Task: estimate the HSE12s result for LaPdZn$_2$Al in No. 44.
Answer: calculated band gap E$_g$ 0.0 eV

Q: What does HSE06 give for La2SbAs in R-3m?
A: The calculated band gap E$_g$ is 0.0 eV.

Q: What does M06-HF give for chalcopyrite ZnSnP$_2$ (1 GPa)?
A: The calculated band gap E$_g$ is 5.8 eV.
In the lab, ZnSnP2 (chalcopyrite, I-42d) at ambient pressure shows a band gap of 1.45 eV.

Q: What does HSE06 give for CoNiSn$_4$ in No. 123?
A: The calculated band gap E$_g$ is 0.0 eV.

Q: What does DD-RSH-CAM give for TlInSeCl$_6$ in No. 82 (uniaxial strain ∥ [001]: -0.8%)?
A: The calculated band gap E$_g$ is 3.5 eV.

Task: estimate the r²SCAN result for ordered MgSb$_{1.5}$As$_{0.5}$ in No. 5.
Answer: calculated band gap E$_g$ 1.1 eV

Task: estimate the r²SCAN+D3(BJ)-ATM result for CaMg$_2$H$_6$ in No. 123 ((110) biaxial strain, ε$_∥$ = +2.4%, ε$_⊥$ = 0).
Answer: calculated band gap E$_g$ 2.9 eV

Task: estimate the HSE06 result for ordered Cd$_{0.5}$Hg$_{0.5}$Te$_{0.5}$Se$_{0.5}$ in No. 8.
Answer: calculated band gap E$_g$ 0.5 eV

Q: What does GGA-PBEsol give for LiFeBr$_4$ in No. 82?
A: The calculated band gap E$_g$ is 0.8 eV.

Task: estimate the LDA result for fluorite-type LaH$_2$ in No. 225.
Answer: calculated band gap E$_g$ 0.0 eV
In experiments on it, the band gap is 0 eV (a metal, no gap).

Task: estimate the r²SCAN0+SOC result for BaSbBiO$_6$ in No. 149.
Answer: calculated band gap E$_g$ 4.6 eV

Q: What does r²SCAN+SOC give for Lu$_2$AgC in No. 166?
A: The calculated band gap E$_g$ is 0.0 eV.

Q: What does evGW0@r²SCAN give for CaTi2O4-type MgAl$_2$O$_4$?
A: The calculated band gap E$_g$ is 8.6 eV.

Q: What does r²SCAN give for CrRh3 in Pm-3m?
A: The calculated band gap E$_g$ is 0.0 eV.

Q: What does HSE06 give for YLuAl2O6 in R-3 (on the lattice of YScAl2O6)?
A: The calculated band gap E$_g$ is 6.5 eV.

Task: estimate the GFN1-xTB (tight binding) result for ordered W$_{0.5}$Mo$_{0.5}$S$_2$ in No. 38 (remark: doubtful: it relaxed to a cell whose proportions differ from the given one's by over 8%).
Answer: calculated band gap E$_g$ 1.4 eV
When W0.5Mo0.5S2 (alloy, P63/mmc) is measured, the band gap is 1.4 eV (photoluminescence at ambient conditions).